PBE+D3(BJ) predicts that a free-standing 2D crystal of NbSnPtS₆ (Cm, no. 8) (layer number N = 1) has an electronic density of states near the Fermi level (within about 0.2 eV) of 0.352 states/eV per atom. LDA predicts that Mo₄Ag (Fmmm, no. 69) (remark: doubtful: it includes the strain energy of another functional's geometry) has an enthalpy of formation of 0.21 eV atom⁻¹. When SiO2 (amorphous) is measured, the electron affinity is 0.9 eV (298 K). HSEsol gives the (0001) facet of α-quartz SiO₂ (9.2-Å-thick slab) an EA of 4.50 eV. Stillinger-Weber (force field) gives the (010) facet of ordered Cd₀.₆Zn₀.₄S₀.₄Se₀.₆ (Cm, no. 8) (8.3-Å-thick slab) a surface formation energy of 0.89 J/m². In the lab, Ga2Se3 (Cc) shows a volume of 24.56 Å³/atom (diffraction). PBEsol gives β-Ga₂Se₃ an atomic volume of 24.5 Å³ per atom. rev-vdW-DF2 predicts that a sheet of 1T-PtSe2 (P-3m1) (1 layer) has an enthalpy of formation of -0.28 eV atom⁻¹. PBEsol predicts that CdZrP₂ (P3m1, no. 156) has a unit cell dimension a of 4.347 angstrom and a lattice parameter c of 5.472 angstrom. PBE+D3(BJ) gives a free-standing 2D crystal of ScSbSeTe₂ (R3m, no. 160) (layer number N = 1) (remark: doubtful) an EA of 4.83 eV. PET-MAD-S 1.6 (machine-learned potential) predicts that As substituting for P (site 3 of 6) in In5AlP6 (Pm) (1 in 12) has a ΔE_sub of 0.05 eV. PBE gives ordered Sc₄.₅Al₄.₅SN₈ (P3, no. 143) (two solute atoms near each other) a shortest S–S distance of 3.395 angstrom. PET-OMAD-S+D3(BJ) (machine-learned potential) predicts that the (112̄0) facet of In₂CTe (R3m, no. 160) (6.0-Å-thick slab) has a surface formation energy of 0.88 J/m². AM05 gives the (110) facet of RuFe₂Ni (P4/mmm, no. 123) (6.3-Å-thick slab) an electronic density of states near the Fermi level (within about 0.2 eV) of 1.711 states/eV per atom, an electron spin polarization in an energy window around EF of -12.57 % and a largest local spin magnetic moment μ_spin of 3.012 μ_B. PBEsol predicts that the (100) facet of ThMn₂Ge₂ (I4/mmm, no. 139) (6.0-Å-thick slab) has an E_vac − EF of 3.99 eV. r2SCAN predicts that a neutral Ni-on-Se antisite defect (NiSe) in NiSe₂ (Pa3̄, no. 205) (supercell size: 24 atoms) has an electronic density of states near the Fermi level (within about 0.4 eV) of 0.680 states/eV per atom. r2SCAN predicts that the (101) facet of LaRu₂P₂ (I4/mmm, no. 139) (11.3-Å-thick slab) has an electronic density of states near the Fermi level (within about 0.2 eV) of 0.623 states/eV per atom. r2SCAN predicts that a neutral Co-on-Si antisite defect (CoSi) in LaCoSi (P4/nmm, no. 129) (supercell size: 24 atoms) (remark: doubtful: a missing or small moment may come from starting with too little spin, or none) has an electronic density of states near the Fermi level (within about 0.4 eV) of 0.703 states/eV per atom. PBE+D3(BJ) predicts that N incorporated on the S sublattice (NS) in NbSTe (P6̄m2, no. 187) (1 of 8 replaced) (remark: doubtful) has an electronic density of states near the Fermi level (within about 0.4 eV) of 0.824 states/eV per atom. LDA predicts that the (010) facet of MnCoSi (Pnma, no. 62) (5.3-Å-thick slab) has an E_vac − EF of 5.00 eV. PBE predicts that the (010) facet of ordered Hf₀.₅Ti₀.₅Si₂ (Amm2, no. 38) (3.6-Å-thick slab) has an electronic density of states near the Fermi level (within about 0.2 eV) of 0.904 states/eV per atom. PET-OMat-S (machine-learned potential) gives the (010) facet of SnGe₂Te₃ (Cm, no. 8) (6.5-Å-thick slab) a surface formation energy of 0.34 J/m². r2SCAN gives B incorporated on the C sublattice (BC) (site 2 of 3) in Si₅C₃Ge₂ (Cm, no. 8) (16.7% B substitution) (remark: doubtful) an electronic density of states near the Fermi level (within about 0.4 eV) of 0.081 states/eV per atom. optB88-vdW predicts that a free-standing 2D crystal of ordered Hf₀.₅Ti₀.₅GeTe₄ (Cm, no. 8) (layer number N = 1) has an EA of 4.31 eV. LDA predicts that the (110) surface of rock-salt LaSe (Fm-3m) (8.5 Å film) has a mean nearest-neighbor separation of 2.927 angstrom, a height difference between the highest and lowest nuclei in the film of 6.477 angstrom and a shortest interatomic contact of 2.862 angstrom. PBE predicts that NiZnSe2 (R-3m) has an electronic density of states near the Fermi level (within about 0.2 eV) of 0.652 states/eV per atom, a Fermi-surface average of vF of 4.823 10⁵ m/s, a G_Hill of 30.50 GPa, a modulus of elasticity (Hill average) of 81.50 GPa, a c11 of 134.7 GPa and a c12 of 58.76 GPa. PBE predicts that the (11-20) surface of Ge2Si3C3Sn2 (R3m) (3.6 Å film) has a surface formation energy of 0.64 J/m². PBEsol gives the (112̄0) facet of CuPt-ordered In₀.₅Al₀.₅P (R3m, no. 160) (4.0-Å-thick slab) a valence band maximum below the vacuum level of 5.76 eV. PBEsol gives the (100) facet of Co₂NiSi₆ (I4/mmm, no. 139) (5.6-Å-thick slab) a mean nearest-neighbor separation of 2.284 angstrom, a height difference between the highest and lowest nuclei in the film of 3.752 angstrom and a shortest interatomic contact of 2.263 angstrom. PBEsol predicts that Au substituting for Cd in ZnCdGe2P4 (I-4) (1 in 4) has a calculated largest Eg near the Fermi energy of 0.822 eV and a calculated gap between the highest occupied and lowest unoccupied levels of 0.000 eV. LDA gives a neutral Al vacancy in alpha-NaAlO2 (R-3m) (under +1.2% of biaxial strain in the (0001) plane (on the ordered crystal's own axes), 28-atom cell) a net spin magnetic moment per cell of 3 μ_B and a largest local spin magnetic moment μ_spin of 0.331 μ_B. rSCAN predicts that La2YNbO7 (Ama2) (remark: doubtful: it includes the strain energy of another functional's geometry) has an enthalpy of formation of -3.68 eV atom⁻¹. LDA gives MoSeTe (Pm, no. 6) (remark: doubtful: it includes the strain energy of another functional's geometry) an enthalpy of formation of -0.46 eV atom⁻¹. Measurements on bulk Ag2Te (P21/c) find a band gap of 0.06 eV. PBE+D4 predicts that the (001) facet of β-Ag₂Te (3.8-Å-thick slab) has a calculated Eg of 0.00 eV.